Crystal	Space group	Case	Method	Remark	Magnetic moment per atom [μB/atom]	measured
ZrWCoSi2	F222	-	mBEEF	-	0.42	-
Cr2Se3S	Cm	-	r²SCAN+rVV10	doubtful: it relaxed to a cell whose proportions differ from the given one's by over 8%	0.67	-
MnIrCu2	I4/mmm	-	vdW-DF-cx	-	0.96	-
intermetallic CrMn2Ga	Fm-3m	+2.4% biaxial strain parallel to (001), zero out-of-plane strain	r²SCAN+SOC	doubtful: the run may have ended in a false, metastable or unconverged electronic or spin state	2.86	-
TiV3C2	P3m1	on the lattice of TiTa3C2	WC	-	0.10	-
B19 TiAu	Pmma	-1% biaxial strain parallel to (100)	TPSS	-	0.48	-
Heusler MnCo2Ge	-	-4.5% biaxial strain parallel to (001)	DFT (PBEsol)	-	1.18	unstrained MnCo2Ge (Fm-3m): saturation moment per atom 1.27 μB (low temperature compared to Tc, SQUID magnetometry)
MnRu2As	Fm-3m	-	HISS	-	1.03	-
EuOCl	R-3m	-	hybrid DFT (HSE06)	-	2.00	-
gamma′-Ni3Al	-	-	r²SCAN+rVV10	-	0.22	saturation moment per atom 0.0563 μB (magnetization measurement)
PtNi2Ga	I-4m2	-	DFT (PBEsol)	-	0.03	-
intermetallic PrIrPt	Imma	uniaxial strain ε = -3% along [100]	DFT (LDA)	-	0.65	-
Ru2Ni2Co	Immm	-	DFT (LDA)	-	0.17	-
ZrVP	P-62m	on the lattice of ZrMoP	DFT (r2SCAN)	-	0.48	-
AgCuF6	P312	+1.2% shear strain between [11-20] and [1-100]	DFT (r2SCAN)	-	0.00	-
Mn3CdTe4	P-43m	-	DFT (r2SCAN)	not the ground state	1.88	-
V3Al	Pm-3n	-	HSE12s	-	0.60	-
intermetallic Mn2FeGa	F-43m	-	DFT (r2SCAN)	doubtful	1.80	Mn2FeGa (tetragonal Heusler (D0_22-type), I4/mmm): saturation moment per atom 0.1775 μB (5 K, magnetometry)
intermetallic YMnAl2	Cmcm	-	optB86b-vdW	-	0.68	-
strontium iron lead oxide Sr3Fe2PbO9	P-3m1	-	mBEEF	-	0.53	-
MnRu2Sn	R-3m	on the lattice of MnRu2Ga	N12	-	0.00	-
manganese platinum arsenide Mn3PtAs	P-4m2	-	TM	doubtful: the cell isn't fully relaxed	0.00	-
NdHI2	P63/mmc	-	HSE06+D3(BJ)	-	0.75	-
intermetallic Co4FeRu3	Im-3m	-	PBEsol+SOC	-	1.52	-
C15 YbCo2	-	+2% biaxial strain parallel to (001)	DFT (LDA)	4f moments left out	0.44	-
intermetallic Ba2FeAg	R3m	-	DFT (r2SCAN)	-	0.00	-
intermetallic MoCo5	Cmmm	-	DFT (PBEsol)	-	0.69	-
gadolinium cobalt silicide GdCo2Si2	I4/mmm	-	PBEsol+U	-	0.00	-
CeAu2Mg	Fm-3m	-	DFT (LDA)	-	0.12	-
RbIrF6	R-3m	on the lattice of KIrF6	DFT (LDA)	-	0.25	-
intermetallic VCo	Cmmm	-	WC	-	0.12	-
Ti3RhMnCo	I4/mmm	-	DFT (r2SCAN)	-	0.16	-